First-principles data

Calculations on TaPt intermetallic (Pmma, #51) with r2SCAN meta-GGA yield a bulk modulus of 263 GPa.
Calculations on Mg5Sn3 (Cmmm) with r2SCAN meta-GGA yield a bulk modulus of 41 GPa.
With r²SCAN+rVV10, we obtain for Cs₃ClF₂ (P3̄m1, #164) an electron density of states mass of 0.53 m_e, an effective density of conduction states at 300 K of 9.6e+18 per cm³, a distance to the next conduction band of 0.76 eV, a hole mass of 11 m_e, a hole density of states mass of 15 m_e and an effective density of valence states at 300 K of 1.5e+21 per cm³.
With r2SCAN meta-GGA, we obtain for Ba₃YAl₈ intermetallic (R3m, #160) an electrons per atom (filled shells, Ba 5p) of 5.9, a band centre from the Fermi level (filled shells, Ba 5p) of -13.49 eV, an electrons per atom (filled shells, Y 4d) of 2.1, a band centre from the Fermi level (filled shells, Y 4d) of -1.80 eV, an electrons per atom (filled shells, Al 3p) of 2.4 and a band centre from the Fermi level (filled shells, Al 3p) of -2.54 eV.
Calculations on ordered Mg₂Sn₀.₅Ge₀.₅ (R3̄m, #166) with r2SCAN meta-GGA yield a mean Bader charge (Mg) of 1.53 e, a mean Bader charge (Sn) of -3.06 e and a mean Bader charge (Ge) of -3.08 e.
With r2SCAN meta-GGA, we obtain for RhPdCu intermetallic (P4/nmm, #129) a reflectance (450 nm) of 68 %, a reflectance (550 nm) of 71 %, a reflectance (633 nm) of 73 % and a reflectance (650 nm) of 74 %.
Calculations on Ba₃Ag₂Sn₂ intermetallic (C2/m, #12) with HSE06 hybrid DFT yield a computed band gap of 0.00 eV.
Calculations on TiMnAl intermetallic (Amm2, #38) with r2SCAN meta-GGA yield a magnetic moment of 0.21 μB/atom.
Calculations on CaIr2Ga9 (P6/mmm) with r2SCAN meta-GGA yield an interband ε2 (0.5 eV) of 14, an interband ε2 (0.75 eV) of 15, an interband ε2 (1 eV) of 18, an interband ε2 (1.25 eV) of 22, an interband ε2 (1.5 eV) of 24 and an interband ε2 (2 eV) of 36.
With r2SCAN meta-GGA, we obtain for NdSiBO₅ (P3₁, #144) a distance to the next valence band of 0.42 eV.
With r²SCAN+rVV10, we obtain for Tl₂CsPBr₆ (R3m, #160) an electrons per atom (filled shells, Cs 5p) of 6.0, a band centre from the valence band top (filled shells, Cs 5p) of -7.51 eV, an electrons per atom (filled shells, Tl 6s) of 1.9, a band centre from the valence band top (filled shells, Tl 6s) of -4.01 eV, an electrons per atom (filled shells, Tl 6p) of 0.9 and an electrons per atom (filled shells, P 3p) of 2.5.
With r2SCAN meta-GGA, we obtain for CrCo₃Ni₁₂ intermetallic (P4/mmm, #123) an electrons per atom (filled shells, Cr 3d) of 5.2, a band centre from the Fermi level (filled shells, Cr 3d) of -1.92 eV, an electrons per atom (filled shells, Co 3d) of 7.7, a band centre from the Fermi level (filled shells, Co 3d) of -3.24 eV, an electrons per atom (filled shells, Ni 3d) of 8.8 and a band centre from the Fermi level (filled shells, Ni 3d) of -2.43 eV.
With r2SCAN meta-GGA, we obtain for titanium diantimonide (TiSb₂) (C2/m, #12) a resistivity times mean free path along worst axis of 24.9 ×10⁻¹⁶ Ω m².
Calculations on the sodium calcium titanium oxide Na₂CaTiO₄ (I4̄2m, #121) with r2SCAN meta-GGA yield a mean Bader basin volume (Na) of 9.1 Å³, a mean Bader basin volume (Ca) of 14.3 Å³, a mean Bader basin volume (Ti) of 8.7 Å³ and a mean Bader basin volume (O) of 20.3 Å³.
With r²SCAN+rVV10, we obtain for CrRbP₂Se₄S₃ (C2, #5) an electron mass (along b) of 1.6 m_e, an electron mass (at 12° from the normal to the ab plane) of 5.7 m_e and an electron mass (at 12° from a) of 9.3 m_e.
With r2SCAN meta-GGA, we obtain for MgRh₄Zn₂Al intermetallic (P4/mmm, #123) a colour CIELAB (L*) of 76, a colour CIELAB (a*) of 0.00, a colour CIELAB (b*) of -1 and a colour CIELAB (C*) of 1.
With r²SCAN+U, we obtain for FeAg₂TeO₆ (P2₁/c, #14) a plasma frequency of 0.89 eV, a rms Fermi velocity of 1.63 ×10⁵ m/s, a resistivity times mean free path of 108 ×10⁻¹⁶ Ω m², a lowest plasma frequency of 0.40 eV, a highest plasma frequency of 1.42 eV and a resistivity times mean free path along best axis of 45.6 ×10⁻¹⁶ Ω m².
Calculations on Ta₃W₂Rh intermetallic (P4/mmm, #123) with r2SCAN meta-GGA yield a bulk modulus of 256 GPa.
With r²SCAN+U, we obtain for CoPuO4(OH)2 (P-1) an energy above hull of 110 meV/atom, a density of 6.35 g/cm³ and a formation energy with spin-orbit coupling of -1.688 eV/atom.
As measured, Nd3TaO7 (C2221) has a volume of 14.38 Å³/atom (298 K, diffraction). Calculations on the neodymium tantalum oxide Nd₃TaO₇ (Cmcm, #63) with r2SCAN meta-GGA yield a volume of 14.6 Å³/atom.
With r²SCAN+U+rVV10, we obtain for RbCoBr3 (P63/mmc) a hole mass (in the ab plane) of 1.8 m_e and a hole mass (along c) of 3.5 m_e.
With r²SCAN+rVV10, we obtain for InTeSe (P2₁/c, #14) an elastic constant (C11) of 24.6 GPa, an elastic constant (C12) of 18.3 GPa, an elastic constant (C13) of 8.3 GPa, an elastic constant (C22) of 47.9 GPa, an elastic constant (C23) of 6.2 GPa and an elastic constant (C33) of 55.0 GPa.
With r2SCAN meta-GGA, we obtain for CrFeCo₁₄ intermetallic (P4/mmm, #123) a nearest neighbours (Co–Co) of 2.48 Å, a nearest neighbours (Cr–Co) of 2.50 Å and a nearest neighbours (Fe–Co) of 2.50 Å.
With r2SCAN meta-GGA, we obtain for MgHfIn₂ intermetallic (P4/mmm, #123) a nearest neighbours (Hf–In) of 3.13 Å and a nearest neighbours (Mg–Mg) of 3.13 Å.